At the hybrid DFT (HSE06) level, Au1 Zn1 Zr2 (P4/mmm) shows a V/N of 19 Å³ per atom. According to OFR2, C15 CaRh<sub>2</sub> has an average DOS within approximately ±0.2 eV of the Fermi level of 1.079 states/eV per atom. According to PET-OMat-S (machine-learned potential), Ag1 Cs1 F6 Hf1 (P312) has a wavenumber of the lowest-lying optical phonon at the Brillouin zone centre (negative if imaginary) of 29.92 cm^-1. At the DFT (LDA) level, Nb3 Ni2 Pd1 Ti6 (Cmmm) (remark: doubtful: it includes the strain energy of another functional's geometry) shows an enthalpy of formation of -0.2 eV/atom. At the DFT (r2SCAN) level, K1 Mg4 Sr1 (F-43m) (remark: doubtful) shows an average DOS within approximately ±0.2 eV of the Fermi level of 0.719 states/eV per atom. According to HISS, C1 Ge5 (P2<sub>1</sub>) (+3% uniaxial strain along [010]) (remark: doubtful: it relaxed to a cell whose proportions differ from the given one's by over 8%) has a strain-induced change in total energy of 4.594 meV/atom and a σ (uniaxial, tension positive) of 3.025 GPa. According to PBEsol0, B1 Cd1 Cl2 Cs1 O3 Zn1 (R3) has a theoretical E<sub>gap</sub> of 5.5 eV. At the DFT (PBEsol) level, ordered Cd<sub>0.25</sub>Zn<sub>0.75</sub>O (P-4m2) shows a bulk modulus of 134 GPa. At the hybrid DFT (HSE06) level, BaCo2Si2 (I4/mmm) shows a V/N of 18 Å³ per atom. Experimentally, unstrained ZnSe (zincblende, F-43m) has a static permittivity of 9.2. At the r²SCAN+D3(BJ)-ATM level, sphalerite ZnSe (+3% uniaxial strain along [001]) shows a static dielectric constant of 9. At the HSEsol level, Co1 Pt8 (I4/mmm) (at 15 GPa) shows a V/N of 14 Å³ per atom. According to DFT (PBEsol), Ba2 Sr1 Y1 (Cmmm) has a theoretical E<sub>gap</sub> of 0.0 eV. According to DFT (PBEsol), In1 Ni1 Y2 (P4/mmm) (remark: without LO-TO splitting) has a top zone-centre optical mode of 169 cm^-1. When BN (hexagonal (layered), P63/mmc) is measured, the smallest direct gap is 6.42 eV (film, 300 K, photocurrent excitation spectroscopy). At the r²SCANh level, BN (P-6m2) (-4.5% uniaxial strain along [1-100], other dimensions held) shows a theoretical minimum direct band gap of 5.960 eV. At the hybrid DFT (HSE06) level, Al3As2Sb (P3m1) (+1% biaxial strain in the (0001) plane) shows a theoretical minimum direct band gap of 1.388 eV. At the hybrid DFT (HSE06) level, LiTaIrGa (F-43m) (on the lattice of LiTaIrAl) shows a theoretical minimum direct band gap of 2.099 eV. According to OFR2, TiW (Fd-3m) (on the lattice of VW) has an average DOS within approximately ±0.2 eV of the Fermi level of 1.378 states/eV per atom and an average electron speed at the Fermi level of 4.471 10⁵ m/s. According to CHGNet 0.3.0 (machine-learned potential), Ca1 In2 La4 N2 Sr1 (I4/mmm) (+3.6% uniaxial strain along [110], other dimensions held) (remark: without LO-TO splitting) has a top zone-centre optical mode of 246 cm^-1. At the RPA@r²SCAN level, Cr1 Mo8 W1 (P-1) shows a ΔH<sub>mix</sub> relative to Mo<sub>4</sub>Cr (I4/m) and Mo<sub>4</sub>W (I4/m) of -2.475 meV/atom. According to MS0, Ba1 O1 Te1 Zn1 (P6<sub>3</sub>mc) has an enthalpy of formation of -1.8 eV/atom. At the hybrid DFT (HSE06) level, Ir3 Mo1 Ti4 (P4/mmm) (remark: doubtful: it includes the strain energy of another functional's geometry) shows an enthalpy of formation of -0.8 eV/atom. According to PET-MAD-S 1.6 (machine-learned potential), WMoSiN (Pmm2) has a wavenumber of the lowest-lying optical phonon at the Brillouin zone centre (negative if imaginary) of 158.9 cm^-1. According to rVV10, Sr3La2O6 (I4/mmm) has an electron effective mass of 0.39 m₀. At the DFT (r2SCAN) level, brownmillerite Ba<sub>2</sub>In<sub>2</sub>O<sub>5</sub> (+1.2% uniaxial strain along [100]) shows a strain-induced change in total energy of 0.680 meV/atom and a σ (uniaxial, tension positive) of 1.069 GPa. At the hybrid DFT (HSE06) level, Ge3 Si1 Ta4 Ti4 (Amm2) (-2.4% biaxial strain in the (100) plane) shows a theoretical E<sub>gap</sub> of 0.0 eV. At the DFT (PBEsol) level, Li1 Na1 Rb2 Te2 (P-4m2) (remark: without LO-TO splitting) shows a top zone-centre optical mode of 255 cm^-1. At the PBEsol+DMFT level, BaSr3Co2Pd2N2 (Fmmm) (+1% biaxial strain in the (010) plane, other dimensions held) shows a max. long-lived d moment (PM state) of 1.678 μB and a largest unscreened (instantaneous) d-shell local moment of 2.017 μB. According to DFT (r2SCAN), Co2 Mg1 N1 Ni1 (P4/mmm) has an enthalpy of formation of -0.1 eV/atom. According to PET-OMat-S (machine-learned potential), Fe1 Mn1 Sn2 (Fm-3m) has a bulk modulus of 109 GPa. According to DFT (r2SCAN), Al2 Pt3 Sr1 (P6/mmm) (on the lattice of LaPt3Al2) has a ρ<sub>0λ</sub> along c of 7.221 10⁻¹⁶ Ω m². According to PET-OMAD-S+D3(BJ) (machine-learned potential), Ag2 Cs2 Mg1 Se4 Zn1 (C222) has a V/N of 26 Å³ per atom. At the rVV10 level, ordered Zr<sub>0.5</sub>Ti<sub>0.5</sub>Te<sub>2</sub> (P2/m) shows a wavenumber of the lowest-lying optical phonon at the Brillouin zone centre (negative if imaginary) of 64.84 cm^-1.